Calculated properties

r2SCAN gives Cd₃HgSe₄ (R-3m) a lattice constant a of 4.030 Å, a lattice constant c of 39.56 Å, a density of 7.641 g/cm³ and a mean distance to the nearest neighbour of 2.844 Å. PBEsol predicts that ScInGaN₃ (Cm) (-0.8% (100) biaxial strain) has a lattice constant a of 12.31 Å, a lattice constant b of 3.365 Å, a lattice constant c of 8.007 Å, a density of 5.583 g/cm³, a mean distance to the nearest neighbour of 2.021 Å and a shortest distance from Ga to its first shell of neighbours of 1.931 Å. MACE-MPA-0 (machine-learned potential) gives Ru₂GeSi (P2₁) a volume of 14 Å³ per atom. PBE0@PBE predicts that Y2HfSiO7 (Cm) (+0.5% uniaxial strain along [001]) has a calculated band gap of 7.2 eV. PBEsol predicts that Tl₈C₄Te₂SeS (R3m) (+1% (11-20) biaxial strain) has a strain normal to the (11-20) plane of -0.851 %. LDA gives BaCuP (P6₃/mmc) (-0.5% strain applied along the [0001] axis) a density of states within about 0.2 eV of the Fermi level of 0.205 states/eV per atom, an energy relative to the unstrained cell of 0.165 meV/atom and a uniaxial stress, positive in tension of -0.423 GPa. PBEsol predicts that MgCd₂ZnSe₄ (R3m) has a hole mass (harmonic mean over directions) of 0.230 m_e, a shear modulus (Hill average) of 17.17 GPa, a Young's modulus (Hill average) of 46.48 GPa, an elastic constant C11 of 79.73 GPa and an elastic constant C12 of 40.25 GPa. LDA gives VMoSSe₃ (P3m1) (using the TaMoSSe₃ cell parameters) a density of states within about 0.2 eV of the Fermi level of 0.403 states/eV per atom, a spin polarisation near the Fermi level of -19.39 % and a largest spin moment on one atom of 0.591 μB. PBE+U gives AgCo₂BiO₄ (P4/nmm) a lattice constant a of 7.287 Å and a lattice constant c of 4.748 Å. PBE predicts that InGaO3 (R-3) has a hole mass (harmonic mean over directions) of 1.737 m_e. PBEsol predicts that a sheet of SnSe (-2% biaxial strain in its plane) has a mean distance to the nearest neighbour of 2.697 Å, a height between the outermost atoms of 2.770 Å, a shortest distance from Sn to its first shell of neighbours of 2.697 Å and a longest distance from Sn to its first shell of neighbours of 2.935 Å. PBE gives LiAlW₂O₈ (P2) (-0.75% (100) biaxial strain) a volume of 10 Å³ per atom. PET-OMat-S (machine-learned potential) gives LuSc₂N₃ (P-3m1) a bulk modulus of 186 GPa. rigid-ion Morse (force field) gives Cu₂O (Pn-3m) (+4.5% shear, axes [001] and [110]) a lowest optical phonon at the zone centre (negative if imaginary) of -39.39 cm⁻¹. PBE gives Ga₃Al₂N₅ (Imm2) a mean electron mass of 0.23 electron masses. PBEsol predicts that SrFCl (P4/nmm) (using the BaFCl cell parameters) (remark: without LO-TO splitting) has a top optical phonon of 265 cm⁻¹. SevenNet-0 (machine-learned potential) predicts that Li₂TaNbS₆ (R3) has an elastic constant C11 of 59.80 GPa, an elastic constant C12 of 30.54 GPa, an elastic constant C13 of 28.77 GPa, an elastic constant C33 of 74.57 GPa and an elastic constant C44 of -1.62 GPa. revTPSS gives CdMn₂O₄ (Fddd) a net moment of 0.0 μB per atom. HSE03 gives CuInSSe (Pmm2) a calculated smallest direct gap of 0.730 eV. When CuInSSe (alloy, I-42d) is measured, the band gap is 1.2 eV. PET-OMat-S (machine-learned potential) predicts that Co2NiSi6 (Cmmm) has a volume of 13 Å³ per atom. HSE06@PBE gives Lu₄O₃S₃ (Cm) a calculated smallest direct gap of 2.930 eV. PBEsol predicts that rutile VO2 (P42/mnm) has a net moment of 0.3 μB per atom. PBEsol gives Ca2HfZrO6 (Fm-3m) a calculated band gap of 3.4 eV. rVV10 predicts that SrSnO₃ (R-3) (-3% [0001] uniaxial strain, lateral dimensions fixed) has a calculated band gap of 2.8 eV. In experiments on unstrained SrSnO3 (Pnma), the optical gap is 4.1 eV (roughly, an indirect gap, at an unstated temperature). LDA gives CoAuCuIn (F-43m) (-3.6% (110) biaxial strain) a density of states within about 0.2 eV of the Fermi level of 0.650 states/eV per atom, a mean Fermi velocity of 4.664 10⁵ m/s, a spin polarisation near the Fermi level of -13.58 %, a largest spin moment on one atom of 0.299 μB and an energy relative to the unstrained cell of 38.93 meV/atom. GLLB-SC gives Ge₃SiO₈ (P2) (under biaxial strain of +1% in the (001) plane, other dimensions fixed) a hole mass (harmonic mean over directions) of 1.111 m_e. PET-OMat-S (machine-learned potential) gives NiTi₂S₂Se₂ (Cm) (-1% strain applied along the [100] axis) a volume of 17 Å³ per atom. CHGNet 0.3.0 (machine-learned potential) predicts that PtGe (F-43m) (remark: without LO-TO splitting) has a top optical phonon of 160 cm⁻¹. non-SCC DFTB (tight binding) gives SiO2 (C2/c) (-1.5% biaxial strain in the (001) plane) an energy relative to the unstrained cell of 1.412 meV/atom and a mean in-plane stress, positive in tension of -1.078 GPa. PBEsol gives 2H-AlN (+0.75% strain applied along the [11-20] axis) a mean transverse strain of -0.195 %. rigid-ion Morse (force field) predicts that Mg₂SiO₄ (P-3m1) (+1% strain applied along the [0001] axis) (remark: without LO-TO splitting) has a top optical phonon of 886 cm⁻¹. When unstrained Mg2SiO4 (Fd-3m) is measured, the highest zone-centre phonon is 834 cm⁻¹ (Raman). r2SCAN predicts that ThGa2 (P6/mmm) (+1.5% biaxial strain in the (0001) plane, other dimensions held) has a density of states within about 0.2 eV of the Fermi level of 0.241 states/eV per atom, a mean Fermi velocity of 4.660 10⁵ m/s, an energy relative to the unstrained cell of 7.469 meV/atom and a mean in-plane stress, positive in tension of 3.499 GPa.